Computed values

Ti2Co4AgAl [Cmmm] by PET-OMat-S (machine-learned potential) -> volume 13 Å³/atom
GaInS3 [No. 161] by PET-OMat-S (machine-learned potential) -> volume 21 Å³/atom
ordered Ga0.2In0.8Sb [No. 44] by PET-OMAD-S (machine-learned potential) -> volume 33 Å³/atom
KHS [No. 11] by MACE-MPA-0 (machine-learned potential) -> volume 24 Å³/atom
HgMgSi2O6 [No. 146] by DFT-PBEsol -> volume 10 Å³/atom
ZnHgSTe [No. 8] by DFT-PBE -> volume 28 Å³/atom
Sc2AlN3 [No. 71] by DFT-PBE -> volume 11 Å³/atom
NbTaSc2O8 [No. 3] by MACE-MPA-0 (machine-learned potential) -> volume 12 Å³/atom
AgTe2Se [No. 139] by r²SCAN+D4 -> volume 25 Å³/atom
TaNb2P3 [P-6m2] by DFT (r2SCAN) -> volume 16 Å³/atom
MnP-type CrAs by PET-OMat-S (machine-learned potential) -> volume 15 Å³/atom; vs lab value: volume = 15.57 Å³/atom (diffraction)
AgPt3Au2 [C2] by MACE-MPA-0 (machine-learned potential) -> volume 17 Å³/atom